Simulation summary

Calculations on Ag₂BaMg₃ in P6/mmm with r²SCAN yield an electrons per atom (filled shells, Ba 5p) of 6.0, a band centre from the Fermi level (filled shells, Ba 5p) of -13.93 eV, an electrons per atom (filled shells, Ag 4d) of 9.9 and a band centre from the Fermi level (filled shells, Ag 4d) of -5.16 eV.
Measurements on Ga0.75Al0.25N (alloy, P63mc) find a band gap of 3.95 eV (film, 106 nm, 300 K, spectroscopic ellipsometry). Calculations on ordered Ga₀.₇₅Al₀.₂₅N in Pm with HSE06 yield a calculated band gap of 3.72 eV.